Simulation summary

According to r²SCAN, trigonal ordered In0.25Al0.75Sb in P3m1 (under biaxial strain of +1% in the (11-20) plane) has a calculated smallest direct gap of 0.929 eV.
According to DD-r2SCANH, monoclinic Cs2TlInBr4 in P2/m has a calculated smallest direct gap of 4.815 eV.
In experiments on In0.5Al0.5N (alloy, wurtzite, P63mc), the optical gap is 2.56 eV (film, sputtered on sapphire, degenerate n-type 10^20-10^21 cm-3, Burstein-Moss shifted). At the HSE level, rhombohedral ordered In0.5Al0.5N in R-3m (at 7.5 gigapascals) shows a calculated smallest direct gap of 3.823 eV.
According to GGA-PBEsol, orthorhombic mercury(II) fluoride in Pnma (uniaxial strain ε = +3% along [100]) has a calculated smallest direct gap of 0.655 eV.
Experiment gives unstrained CdGeP2 (chalcopyrite, I-42d) a band gap of 1.8 eV (298 K). According to HSE, chalcopyrite cadmium germanium diphosphide in I-42d (uniaxial ε_[001] = -1.5%, ε⊥ = 0) has a calculated smallest direct gap of 1.756 eV, an energy relative to the unstrained cell of 1.633 meV/atom and a uniaxial stress, positive in tension of -1.559 GPa.
According to LDA, cubic LiZrRhSn in F-43m (under biaxial strain of -2.25% in the (001) plane, other dimensions fixed) has a calculated smallest direct gap of 1.749 eV.
According to HSE12s, Sr2CdBi2 in Cmc21 has a calculated smallest direct gap of 0.497 eV.
At the HSE level, Ag3AsSe4 in P-43m (remark: doubtful) shows a calculated smallest direct gap of 0.673 eV.
According to HSE06@PBE, layered LiRhO2 has a calculated smallest direct gap of 3.304 eV.
According to r2SCAN+D4, tetragonal ordered Cs0.5Rb0.5LiS in P4mm has a calculated smallest direct gap of 3.326 eV.
Experimentally, Cd0.25Zn0.75S (alloy, P63mc) has a band gap of 3.2 eV (film, optical absorption). At the AK13 level, CdZn3S4 in P-4m2 shows a calculated smallest direct gap of 3.316 eV.
At the GGA-PBEsol level, orthorhombic ordered Ba0.25Ca0.75O in Cmmm shows a calculated smallest direct gap of 2.703 eV.
According to B3PW91, trigonal Pb3Sn3S4Se2 in P3m1 (uniaxial strain ε = +1% along [0001]) has a calculated smallest direct gap of 0.926 eV.
According to HSE, HfZrRh2As2 in R3m (on the lattice of HfZrRh2Sb2) has a calculated smallest direct gap of 0.671 eV.
According to r2SCAN+D3(BJ), rhombohedral Cs3Au3P2 in R-3m (uniaxial strain ε = +0.75% along [11-20]) has a calculated smallest direct gap of 1.487 eV.
According to HISS+SOC, tetragonal ordered PbS0.5Se0.25Te0.25 in P4mm (uniaxial ε_[100] = +4.5%, ε⊥ = 0) (remark: doubtful: the gap is so narrow that the bands may be crossed or inverted) has a calculated smallest direct gap of 0.561 eV.
According to HSE, trigonal NaBaLaBr6 in P3 has a calculated smallest direct gap of 5.150 eV.
According to TASK, orthorhombic ordered Cs0.75Rb0.25Br in Cmmm (uniaxial ε_[001] = +3%, ε⊥ = 0) has a calculated smallest direct gap of 7.498 eV.
At the GGA-PBEsol level, monoclinic NaGaAs in C2/m (remark: doubtful: the gap is so narrow that the bands may be crossed or inverted) shows a calculated smallest direct gap of 0.338 eV.
At the mBJ level, Mg2ZnO3 in Immm shows a calculated smallest direct gap of 5.478 eV.
At the SCAN0 level, cubic Rb2ScAgCl6 in Fm-3m shows a calculated smallest direct gap of 5.969 eV.
At the HISS+SOC level, GaAl2BP4 in P3m1 shows a calculated smallest direct gap of 1.933 eV.
Experimentally, unstrained ZrO2 (monoclinic, P21/c) has a smallest direct gap of 5.3 eV (electron energy loss spectroscopy). According to HSE, monoclinic zirconium oxide in P21/c (uniaxial strain ε = -2.4% along [010]) has a calculated smallest direct gap of 5.454 eV.
At the HSE level, tetragonal Rb2ZnSnTe4 in I-42m (lattice fixed to that of Rb2ZnGeTe4) shows a calculated smallest direct gap of 1.889 eV.
At the rVV10 level, monoclinic ordered InSeBr0.5I0.5 in Cm (remark: doubtful: it relaxed to a cell whose proportions differ from the given one's by over 8%) shows a calculated smallest direct gap of 0.825 eV.
According to HSE, cubic MgHfIrAl in F-43m has a calculated smallest direct gap of 1.987 eV, a hole mass (harmonic mean over directions) of 0.569 m_e, a shear modulus (Hill average) of 75.26 GPa, a Young's modulus (Hill average) of 195.4 GPa, an elastic constant C11 of 211.8 GPa and an elastic constant C12 of 136.0 GPa.
Experiment gives unstrained Cu2SiS3 (Cc) a band gap of 2.56 eV (powder). According to SG4, orthorhombic Cu2SiS3 in Cmc21 (uniaxial strain ε = +1% along [100]) has a calculated smallest direct gap of 1.504 eV.
Measurements on N2 (Pa-3) find an optical gap of 8.5 eV (film, 6 K, VUV absorption). At the r2SCAN+D3(BJ) level, orthorhombic elemental nitrogen in C2221 (at 2 gigapascals) shows a calculated smallest direct gap of 7.746 eV.
At the evGW0@PBEsol level, rhombohedral yttrium orthoscandate in R3c shows a calculated smallest direct gap of 6.737 eV.
Experiment gives unstrained MgGa2Se4 (defect chalcopyrite-like, tetragonal, I-4) a band gap of 2.96 eV (powder, 300 K, UV-Vis-NIR diffuse reflectance). According to MS2, tetragonal magnesium gallium selenide in I-42m (lattice fixed to that of MgAl2Se4) has a calculated smallest direct gap of 1.679 eV.
When Nb2O5 (orthorhombic, Pbam) is measured, the band gap is 3.5 eV. At the HSE level, orthorhombic niobia in Pmmn shows a calculated smallest direct gap of 4.505 eV.
At the HSE level, rhombohedral ordered In0.8Ga0.2P0.2As0.8 in R3m (under biaxial strain of +1.5% in the (0001) plane) shows a calculated smallest direct gap of 0.457 eV.